Experiment gives undoped KSb (P21/c) a band gap of 0.9 eV.
Task: estimate the HSE06@PBE result for Rb substituting for K (next to 2 K and 7 Sb) in KSb (space group P21/c) (1 in 16).
Answer: computed maximum gap around the Fermi energy 1.232 eV and computed ε(lowest unoccupied) − ε(highest occupied) 1.232 eV

Task: estimate the r²SCAN+rVV10 result for a Si<sub>As</sub> center in AsFO (space group Cc) (1-in-12 replacement).
Answer: computed maximum gap around the Fermi energy 2.583 eV and computed ε(lowest unoccupied) − ε(highest occupied) 2.583 eV

Q: What does r²SCANh give for HgZn7S8 (space group Cm)?
A: The computed maximum gap around the Fermi energy is 2.587 eV and the computed ε(lowest unoccupied) − ε(highest occupied) is 2.587 eV.

Q: What does DD-r²SCANH give for a V<sub>Zn</sub><sup>0</sup> center in BeS<sub>2</sub>Zn (space group I-42d) (32-atom supercell)?
A: The computed maximum gap around the Fermi energy is 2.693 eV, the computed ε(lowest unoccupied) − ε(highest occupied) is 0.942 eV, the net spin magnetic moment per cell is 2 μB and the largest on-site spin moment is 0.317 μB.

Q: What does HSE06 give for an As<sub>S</sub> center in Li<sub>6</sub>S<sub>2</sub>Se (space group C2/m) (1-in-8 replacement)?
A: The computed maximum gap around the Fermi energy is 2.553 eV, the computed ε(lowest unoccupied) − ε(highest occupied) is 0.000 eV, the net spin magnetic moment per cell is 1 μB and the largest on-site spin moment is 0.344 μB.

Task: estimate the optPBE-vdW result for a Te<sub>Se</sub> center (6-fold site) in As<sub>4</sub>Se<sub>3</sub> (space group R-3m) (1-in-21 replacement) (remark: doubtful: the k-points may have missed a band edge, or a crossing of bands).
Answer: computed maximum gap around the Fermi energy 0.239 eV and computed ε(lowest unoccupied) − ε(highest occupied) 0.239 eV

As measured, undoped PtS (P42/mmc) has a band gap of 0.64 eV (thermal gap).
Task: estimate the PBEsol result for a P<sub>S</sub> center in PtS (space group P4<sub>2</sub>/mmc) (+1.5% (001) epitaxial strain, dopant fraction 1/16).
Answer: computed maximum gap around the Fermi energy 0.561 eV and computed ε(lowest unoccupied) − ε(highest occupied) 0.000 eV

Task: estimate the BEEF-vdW result for K2SrCr2O8 (space group R-3m).
Answer: computed maximum gap around the Fermi energy 2.833 eV and computed ε(lowest unoccupied) − ε(highest occupied) 2.833 eV

Q: What does r²SCAN+rVV10 give for Y2VAsO8 (space group I-4m2)?
A: The computed maximum gap around the Fermi energy is 3.757 eV and the computed ε(lowest unoccupied) − ε(highest occupied) is 3.757 eV.

Q: What does MS0 give for BiHf<sub>2</sub>NaO<sub>6</sub> (space group C2/m)?
A: The computed maximum gap around the Fermi energy is 3.488 eV and the computed ε(lowest unoccupied) − ε(highest occupied) is 3.488 eV.

Measurements on La2O3 (P-3m1) find a band gap of 6.0 eV (approximate).
Q: What does HSE06 give for La2O3 (space group R-3)?
A: The computed maximum gap around the Fermi energy is 4.903 eV and the computed ε(lowest unoccupied) − ε(highest occupied) is 4.903 eV.

Q: What does vdW-DF-cx give for Al<sub>4</sub>As<sub>5</sub>In<sub>2</sub>Sb (space group P3m1)?
A: The computed maximum gap around the Fermi energy is 0.422 eV and the computed ε(lowest unoccupied) − ε(highest occupied) is 0.422 eV.

Q: What does r²SCAN0 give for ordered Cd<sub>0.5</sub>Hg<sub>0.5</sub>S<sub>0.5</sub>Te<sub>0.5</sub> (space group R3m)?
A: The computed maximum gap around the Fermi energy is 0.640 eV and the computed ε(lowest unoccupied) − ε(highest occupied) is 0.640 eV.

In the lab, In0.25Ga0.75As (alloy, F-43m) shows a band gap of 1.18 eV (film, strained on GaAs, optical measurement).
Task: estimate the HSE06 result for an As<sub>Ga</sub><sup>0</sup> center (site 1 of 2) in ordered In<sub>0.25</sub>Ga<sub>0.75</sub>As (space group Pmm2) (32-atom supercell).
Answer: computed maximum gap around the Fermi energy 0.568 eV and computed ε(lowest unoccupied) − ε(highest occupied) 0.568 eV

Task: estimate the r²SCAN0 result for a Sn<sub>Ge</sub> center in GeO<sub>6</sub>Sr<sub>2</sub>Zr (space group Fm-3m) (1-in-4 replacement).
Answer: computed maximum gap around the Fermi energy 7.144 eV and computed ε(lowest unoccupied) − ε(highest occupied) 7.144 eV

Task: estimate the HISS result for ordered In<sub>0.5</sub>Al<sub>0.5</sub>P<sub>0.5</sub>Sb<sub>0.5</sub> (space group P222<sub>1</sub>).
Answer: computed maximum gap around the Fermi energy 1.203 eV and computed ε(lowest unoccupied) − ε(highest occupied) 1.203 eV

Task: estimate the HSE06 result for a Mo<sub>W</sub> center (site 1 of 4) in ordered WS<sub>0.25</sub>Te<sub>1.75</sub> (space group P1) (1-in-8 replacement).
Answer: computed maximum gap around the Fermi energy 0.994 eV and computed ε(lowest unoccupied) − ε(highest occupied) 0.994 eV

Q: What does HSE06 give for a neutral Y vacancy (next to 4 S and 2 Se) in YAgSSe (space group Cmm2) (32-atom cell)?
A: The computed maximum gap around the Fermi energy is 1.292 eV and the computed ε(lowest unoccupied) − ε(highest occupied) is 0.000 eV.

Measurements on undoped GaN (2H, P63mc) find a band gap of 3.44 eV (direct).
Q: What does PBEsol give for an Ir<sub>Ga</sub> center in rocksalt GaN (1-in-27 replacement) (remark: doubtful)?
A: The computed maximum gap around the Fermi energy is 0.274 eV.

Task: estimate the r²SCAN result for a V<sub>Bi</sub><sup>0</sup> center in BiCdClS<sub>2</sub> (space group C2/m) (30-atom supercell) (remark: doubtful).
Answer: computed maximum gap around the Fermi energy 1.530 eV

Experimentally, undoped BaZr0.5Ti0.5O3 (alloy, Pm-3m) has a band gap of 3.3 eV (diffuse reflectance).
Q: What does GAM give for a Zr<sub>Ba</sub><sup>0</sup> center in ordered BaZr<sub>0.5</sub>Ti<sub>0.5</sub>O<sub>3</sub> (space group Fm-3m) (30-atom supercell)?
A: The computed maximum gap around the Fermi energy is 2.561 eV and the computed ε(lowest unoccupied) − ε(highest occupied) is 0.000 eV.

Q: What does OFR2 give for AgS<sub>2</sub>Y (space group Pnma)?
A: The computed maximum gap around the Fermi energy is 2.388 eV and the computed ε(lowest unoccupied) − ε(highest occupied) is 2.388 eV.

Q: What does LAK give for a P<sub>O</sub> center (site 2 of 3) in Hf<sub>2</sub>O<sub>9</sub>Pb<sub>3</sub>Sn (space group P3m1) (1-in-18 replacement) (remark: doubtful)?
A: The computed maximum gap around the Fermi energy is 0.985 eV.

Task: estimate the HSE06 result for CsNbP2O8 (space group C2/m).
Answer: computed maximum gap around the Fermi energy 4.260 eV and computed ε(lowest unoccupied) − ε(highest occupied) 4.260 eV

Task: estimate the TM result for B<sub>2</sub>Li<sub>2</sub>S<sub>5</sub> (space group Cmcm).
Answer: computed maximum gap around the Fermi energy 2.523 eV and computed ε(lowest unoccupied) − ε(highest occupied) 2.523 eV

Task: estimate the r²SCAN+D4 result for BiO<sub>4</sub>Te (space group Cc).
Answer: computed maximum gap around the Fermi energy 3.025 eV and computed ε(lowest unoccupied) − ε(highest occupied) 3.025 eV

Q: What does DD-RSH-CAM give for Cl substituting for I in Cu2HgBr3I (space group P1) (1 in 5)?
A: The computed maximum gap around the Fermi energy is 2.491 eV and the computed ε(lowest unoccupied) − ε(highest occupied) is 2.491 eV.

Task: estimate the LDA result for Al2 Br1 Cl1 Te2 (space group Cm).
Answer: computed maximum gap around the Fermi energy 2.053 eV and computed ε(lowest unoccupied) − ε(highest occupied) 2.053 eV

Q: What does HSE06 give for CdF<sub>6</sub>Ni (space group R-3)?
A: The computed maximum gap around the Fermi energy is 3.783 eV and the computed ε(lowest unoccupied) − ε(highest occupied) is 3.783 eV.

Task: estimate the PBEsol result for a Cd<sub>Tl</sub> center in Cl<sub>8</sub>Hg<sub>2</sub>PdTl<sub>2</sub> (space group C2/m) (1-in-4 replacement).
Answer: computed maximum gap around the Fermi energy 1.142 eV and computed ε(lowest unoccupied) − ε(highest occupied) 0.000 eV

Task: estimate the HSE06 result for an Al<sub>Sn</sub> center in CaSnSr<sub>2</sub>Te<sub>4</sub> (space group P2/m) (1-in-4 replacement).
Answer: computed maximum gap around the Fermi energy 0.737 eV, computed ε(lowest unoccupied) − ε(highest occupied) 0.473 eV, net spin magnetic moment per cell 1 μB and largest on-site spin moment 0.369 μB

Q: What does HSE06 give for an Y<sub>Li</sub><sup>0</sup> center (site 2 of 2) in Li<sub>2</sub>ScSe<sub>4</sub>Y (space group P2/m) (32-atom supercell)?
A: The computed maximum gap around the Fermi energy is 1.774 eV and the computed ε(lowest unoccupied) − ε(highest occupied) is 0.000 eV.